RbVCl6 (R-3)
functional: WC
calculated band gap: 0.9 eV

strontium bismuth oxide SrBi2O6 (P-31m), +4.5% biaxial (10-10) strain at constant perpendicular cell length
functional: DD-RSH-CAM+SOC
calculated minimum vertical band gap: 3.936 eV

Ni2YGeP (I4mm)
functional: hybrid DFT (HSE06)
D(E) averaged from about 0.2 eV below to about 0.2 eV above EF: 0.324 states/eV per atom

ordered Cd0.4Hg0.4Zn0.2S (R3m), +1.5% biaxial (0001) strain at constant perpendicular cell length
functional: hybrid DFT (HSE06)
calculated band gap: 1.1 eV

MgAg2Al2 (C2/m), at 3 GPa
functional: DFT-LDA
D(E) averaged from about 0.2 eV below to about 0.2 eV above EF: 0.237 states/eV per atom

BeMgGe2As4 (I-4)
functional: DFT (PBEsol)
direction-averaged hole mass mh (harmonic mean): 0.159 m_0
Hill-averaged shear modulus GH: 34.61 GPa
Young's modulus (Voigt–Reuss–Hill average): 88.18 GPa
elastic tensor component C11: 95.04 GPa
elastic tensor component C12: 48.90 GPa

GeSi10C (P3m1)
functional: SOGGA
elastic tensor component C44: 54.03 GPa
Poisson's ratio (Hill): 0.264
Vickers hardness predicted by an empirical model: 8.296 GPa
longitudinal wave speed cL in a polycrystal: 7.910 km/s
speed of sound (shear waves, polycrystal): 4.477 km/s
Debye temperature from elastic constants: 560.9 K

ordered Zn0.5Cd0.5O (P4/mmm)
functional: hybrid DFT (HSE06)
calculated minimum vertical band gap: 2.715 eV

palladium nickel germanide PdNiGe (P4/nmm), ε_[001] = +0.5%, uniaxial
functional: rMS-RPBEl
D(E) averaged from about 0.2 eV below to about 0.2 eV above EF: 0.170 states/eV per atom
E_strain: 0.261 meV per atom
σ (uniaxial, tension positive): 0.974 GPa

Lu2Si2O7 (P21/c)
functional: DFT (PBEsol)
Hill-averaged shear modulus GH: 69.67 GPa
Young's modulus (Voigt–Reuss–Hill average): 180.6 GPa
Poisson's ratio (Hill): 0.296
longitudinal wave speed cL in a polycrystal: 6.168 km/s
speed of sound (shear waves, polycrystal): 3.320 km/s
experimental value: Lu2Si2O7 (beta (type C), C2/m): Young's modulus = 198 GPa (ceramic, 300 K, nanoindentation)

magnesium antimonate (MgSb2O6) (C2/m)
functional: DFT (r2SCAN)
ΔHf: -1.7 eV per atom
experimental value: MgSb2O6 (P42/mnm): formation enthalpy = -1733 kJ/mol (at 298 K, from the Gibbs energy and entropy)

ordered Sc0.2In0.8N (I-4m2)
functional: MACE-MPA-0 (machine-learned potential)
ΔHf: -0.3 eV per atom

Mo3Rh2Pt intermetallic (P4/mmm)
functional: hybrid DFT (HSE06)
calculated band gap: 0.0 eV

BeCd4Se5 (R3m)
functional: DFT (PBEsol)
elastic tensor component C13: 40.38 GPa
elastic tensor component C33: 102.4 GPa
elastic tensor component C44: 14.85 GPa
Poisson's ratio (Hill): 0.365
longitudinal wave speed cL in a polycrystal: 3.715 km/s
speed of sound (shear waves, polycrystal): 1.712 km/s

CGeSi4 (Imm2)
functional: DFT (r2SCAN)
K0: 113 GPa

Sc4Nb4Sn3Ge (I4mm)
functional: HISS+SOC
remark: doubtful: the cell and its end members may not have kept one structure
enthalpy of mixing ΔH_mix from the P4/nmm end members ScNbGe and ScNbSn: 16.65 meV per atom